Crystal, Space group, System, Functional, Remark, Highest optical phonon frequency at Γ [1/cm], lab value
heazlewoodite (nickel subsulfide), -, -, HSE06 hybrid DFT, without LO-TO splitting, 351, highest zone-centre phonon = 351 cm⁻¹ (Raman)
hexagonal Ni2ScSi, P6_3/mmc, -, PET-OMat-S (machine-learned potential), without LO-TO splitting, 354, -
Cr2FeAl, Pmmm, +1.2% biaxial strain in the (001) plane, r2SCAN meta-GGA, without LO-TO splitting, 385, -
Ta2CoAl3, R-3m, -, DFT (PBEsol), without LO-TO splitting, 552, -
Hg2MgZn3S6, Cm, +2.25% shear strain between [001] and [010], r2SCAN meta-GGA, without LO-TO splitting, 361, -
SnSeS4, P2/m, -, rVV10, without LO-TO splitting, 321, -
Ta2Mo2CN, P-3m1, -, PET-MAD-S 1.6 (machine-learned potential), without LO-TO splitting, 606, -
trigonal CaSiTeO6, P312, -, PET-MAD-S 1.6 (machine-learned potential), without LO-TO splitting, 753, -
NbAl2Mn3, P4/mmm, on the lattice of HfAl2Mn3, r2SCAN meta-GGA, without LO-TO splitting, 273, -
Ni3In2Se2, R-3m, "-2.25% biaxial strain in the (11-20) plane, other dimensions held", DFT (PBEsol), without LO-TO splitting, 356, -
ZnO, F-43m, -, CHGNet 0.3.0 (machine-learned potential), without LO-TO splitting, 336, "ZnO (P63mc): highest zone-centre phonon = 551.7 cm⁻¹ (single crystal, 10 K, inelastic neutron scattering)"
anti-CdCl2-type diyttrium carbide, -, "+1.5% shear, axes [11-20] and [1-100]", DFT (PBEsol), without LO-TO splitting, 397, -